Calculated properties

| crystal | space group | case | expt. | theory | result |
|---|---|---|---|---|---|
| cubic Fe | Fm-3m | biaxial ε∥ = +3%, (110) plane | unstrained Fe (Im-3m): saturation moment per atom 2.22 μB (magnetization) | DFT-PBEsol | net magnetic moment 0.9 μB/atom |
| orthorhombic RhIr3O8 | Cmmm | - | - | vdW-DF | formation energy -1.0 eV/atom |
| monoclinic ordered PdNiSi0.5Ge1.5 | Pm | - | - | DFT-PBE | formation energy -0.4 eV/atom |
| GeBiSbS4 | I-4m2 | - | - | PET-OMat-S (machine-learned potential) | formation energy -0.2 eV/atom |
| ilmenite-type MnSnO3 | - | biaxial ε∥ = -3%, (0001) plane | - | DFT-HSE06 | net magnetic moment 0.0 μB/atom |
| trigonal ordered Sn0.25Si0.25Ge0.5 | P3m1 | biaxial ε∥ = -0.8%, (0001) plane | - | GFN1-xTB (tight binding) | volume 25 Å³/atom |
| SnGe | F-43m | - | - | RPBE | volume 31 Å³/atom |
| trigonal In4Al2As3Sb3 | P3m1 | under uniaxial strain of +1.6% in the [11-20] direction | - | DFT-PBEsol | lattice constant a 4.373 Å; lattice constant c 21.35 Å; density 5.124 g/cm³; mean distance to the nearest neighbour 2.631 Å; shortest distance from Sb to its first shell of neighbours 2.663 Å; longest distance from Sb to its first shell of neighbours 2.834 Å |